Task: estimate the MACE-MPA-0 (machine-learned potential) result for Ta2O5 (Cmmm) (applied [001]–[100] shear of +5.4%).
Answer: energy relative to the unstrained cell 8.885 meV/atom and shear stress 3.697 GPa

Task: estimate the DFT-HSE06 result for WRu4 (I4/m).
Answer: density of states within about 0.2 eV of the Fermi level 0.785 states/eV per atom

Task: estimate the DFT (LDA) result for NbCo3Al2 (P4/mmm) (remark: doubtful: it includes the strain energy of another functional's geometry).
Answer: formation energy -0.5 eV per atom

Task: estimate the SevenNet-0+D3(BJ) (machine-learned potential) result for Si3CO8 (C2).
Answer: shear modulus (Hill average) 19.00 GPa, Young's modulus (Hill average) 51.01 GPa, Poisson's ratio (Hill average) 0.343, longitudinal speed of sound in a polycrystal 6.032 km/s, transverse speed of sound in a polycrystal 2.952 km/s and elastic Debye temperature 407.3 K

Q: What does DFT (LDA) give for NbW (Cmmm) (remark: doubtful: it includes the strain energy of another functional's geometry)?
A: The energy relative to the Fd-3m order is 13.56 meV/atom.

Q: What does WC give for Zr2FeN (P6_3/mmc)?
A: The net magnetic moment is 0.2 μB per atom.

Q: What does MACE-MPA-0 (machine-learned potential) give for PbHOBr (P6_3mc)?
A: The bulk modulus is 38 GPa.

Q: What does MS-PBEl give for Ca3GeO (Imma) (+2.25% uniaxial strain parallel to [010])?
A: The computed band gap is 0.2 eV.
Experimentally, unstrained Ca3GeO (Imma) has a band gap of 0.8 eV (powder, diffuse reflectance).

Task: estimate the SevenNet-l3i5 (machine-learned potential) result for Ti3Pt (Pm-3m).
Answer: volume 16 Å³ per atom
Measurements on Ti3Pt (Pm-3n) find a volume of 15.91 Å³/atom (diffraction).

Q: What does rVV10 give for C8H4N2Se2 (P2_1/c) (in the C8H4N2S2 lattice) (remark: doubtful)?
A: The mean electron effective mass is 3.63 electron masses.

Q: What does TASK give for Sr3NiO4 (Pm-3m) (remark: not the ground state)?
A: The net magnetic moment is 0.2 μB per atom.

Q: What does DFT-r2SCAN give for La2Au6In (Fm-3m) (in the Sr2Au6In lattice)?
A: The mean distance to the nearest neighbour is 2.868 Å and the mean distance from the La site to its 12 nearest neighbours is 3.381 Å.

Q: What does MVS give for MnGe (P6/mmm) (in the ferromagnetic phase)?
A: The net magnetic moment is 1.2 μB per atom.
In the lab, MnGe (B20, P213) shows a saturation moment per atom of 0.95 μB (in a saturating field, 5 K, approximate; field-induced technical saturation above about 13 T, helimagnet, magnetization curves).

Task: estimate the PET-OMat-S (machine-learned potential) result for MoCo2Ti (I4/mmm).
Answer: volume 13 Å³ per atom

Task: estimate the MS2 result for Cu6TaVTe8 (P-4m2) (+2% (110) biaxial strain).
Answer: computed band gap 0.9 eV

Task: estimate the rVV10 result for TaTi2Se6 (C2/m).
Answer: computed band gap 0.0 eV

Q: What does r2SCAN+rVV10 give for MgGeO3 (R32)?
A: The formation energy is -2.3 eV per atom.
Experimentally, MgGeO3 (phase not stated) has a formation enthalpy of -2.5046 eV/atom (298 K).

Task: estimate the DFT-PBEsol result for Co8BC3 (C2/m) (no spin).
Answer: lattice constant a 8.456 Å, lattice constant b 5.746 Å, lattice constant c 6.049 Å, density 8.083 g/cm³ and mean distance to the nearest neighbour 1.878 Å

Q: What does PET-OMat-S (machine-learned potential) give for PtCu6 (R-3)?
A: The bulk modulus is 157 GPa.

Q: What does r2SCAN+D3(BJ) give for C6H4F4Br2As2 (P-1)?
A: The mean electron effective mass is 2.16 electron masses.

Q: What does DFT-PBEsol give for Ba2RuCoO6 (C2/m) (in the Sr2RuCoO6 lattice)?
A: The reflectance at 589 nm is 24.77 %, the refractive index at 589 nm is 1.922, the extinction coefficient at 589 nm is 1.296, the refractive index at 193 nm is 1.652 and the extinction coefficient at 193 nm is 0.622.

Q: What does DFT-r2SCAN give for Pb7Si4C3 (R3m)?
A: The volume is 25 Å³ per atom.

Q: What does rSCAN give for HfSnPtS6 (P-31m) (remark: doubtful: it includes the strain energy of another functional's geometry)?
A: The energy relative to the P312 order is -39.54 meV/atom.

Q: What does DFT-r2SCAN give for CsH (Pm-3m) (+3% biaxial (111) strain at constant perpendicular cell length)?
A: The computed smallest direct gap is 3.118 eV.
Experimentally, CsH (Fm-3m) has a band gap of 4.4 eV (at zero pressure).